Simulation summary

1. CuZr in Cm, -1% biaxial strain in the (010) plane: GGA-PBEsol volume 16.7 Å³/atom
2. AgCuAl6 in P4/mmm, (001) in-plane biaxial strain of +1.6%: LDA volume 15.5 Å³/atom
3. K2TaNbO6 in Amm2: GGA-PBEsol volume 12.7 Å³/atom
4. GeSi2 in C2/m: optB86b-vdW volume 21.4 Å³/atom
5. Ag2Cu3Al3 in C2/m: r²SCAN volume 14.2 Å³/atom
6. Ti3Co3Ge2Si in P-6, (10-10) in-plane biaxial strain of -1.5%: PET-OMat-S (machine-learned potential) volume 13.3 Å³/atom
7. Pb6CdZnSe8 in P2/m, (001) in-plane biaxial strain of +1.5%: PET-OMAD-S (machine-learned potential) volume 26.5 Å³/atom
8. Mn3Ni3Sn2 in Amm2: SevenNet-l3i5 (machine-learned potential) volume 13.7 Å³/atom
9. BaNCSCl in P21/m: SevenNet-l3i5 (machine-learned potential) volume 24.5 Å³/atom [observed: volume 23.32 Å³/atom (diffraction)]
10. Ge3Si in P-6m2, +1% strain applied along the [0001] axis: PET-OMAD-S (machine-learned potential) volume 22.1 Å³/atom
11. hexagonal GeSb4Te7 in P-3m1, +1.5% biaxial strain in the (0001) plane: rev-vdW-DF2 volume 32.0 Å³/atom
12. ilmenite silver antimonate: GGA-PBEsol volume 13.6 Å³/atom [observed: AgSbO3 (Fd-3m): volume 13.44 Å³/atom (298 K, diffraction)]
13. BaSrCoNiO5 in Pmmm, at 8 gigapascals: PET-OMat-S (machine-learned potential) volume 12.6 Å³/atom
14. SnGe2Si2 in Cm: GGA-PBEsol volume 23.7 Å³/atom
15. InGa7P8 in P3m1, (0001) in-plane biaxial strain of +1%: GFN1-xTB (tight binding) volume 23.1 Å³/atom
16. Ga4Te2SeS in P3m1, (0001) in-plane biaxial strain of -2.4%: PBEsol+D3(BJ) volume 24.2 Å³/atom
17. Bi2FeAlO6 in P4/mmm: SevenNet-l3i5 (machine-learned potential) volume 11.4 Å³/atom
18. Pb2SSe in P4/mmm, +2% strain applied along the [001] axis: GGA-PBEsol volume 27.5 Å³/atom
19. B2 GaRu in Pm-3m: revPBE volume 14.3 Å³/atom [observed: volume 13.64 Å³/atom (diffraction)]
20. sodium iodide in Fm-3m: PBEsol+D3 volume 31.3 Å³/atom [observed: volume 33.90 Å³/atom (diffraction)]
21. IGZO in R3m, -3.6% strain applied along the [0001] axis: PET-OMAD-S+D3(BJ) (machine-learned potential) volume 11.4 Å³/atom
22. Y2GeHfO7 in Cm: r²SCAN volume 15.1 Å³/atom
23. La2AgZnSb4 in P-4m2: LAK volume 28.2 Å³/atom
24. Ag3Pd3AuSb in Pmmm: PET-OMAD-S (machine-learned potential) volume 16.3 Å³/atom
25. Si2GeSn in P3m1, (11-20) in-plane biaxial strain of +0.8%: r²SCAN volume 24.1 Å³/atom
26. ZrNbIr2 in Amm2: GGA-PBEsol volume 16.9 Å³/atom
27. zinc-blende aluminum phosphide in F-43m, (110) in-plane biaxial strain of +2.4%: GGA-PBE volume 21.7 Å³/atom
28. trigonal Te in P3221, -3% uniaxial strain along [1-100]: LDA volume 31.7 Å³/atom [observed: unstrained Te (P3121): volume 33.94 Å³/atom (diffraction)]
29. rock-salt scandium nitride in Fm-3m: vdW-DF-cx volume 11.3 Å³/atom [observed: volume 10.94 Å³/atom (diffraction)]
30. LiTi8O13 in R-3, at 8 gigapascals: GFN1-xTB (tight binding) volume 9.0 Å³/atom
31. ScGaO3 in R3c, (0001) in-plane biaxial strain of +1%: GGA-PBE volume 11.2 Å³/atom
32. L12 TaCo3 in Pm-3m, (111) in-plane biaxial strain of -1.5%: CHGNet 0.3.0 (machine-learned potential) volume 11.9 Å³/atom [observed: unstrained TaCo3 (Pm-3m): volume 12.36 Å³/atom (diffraction)]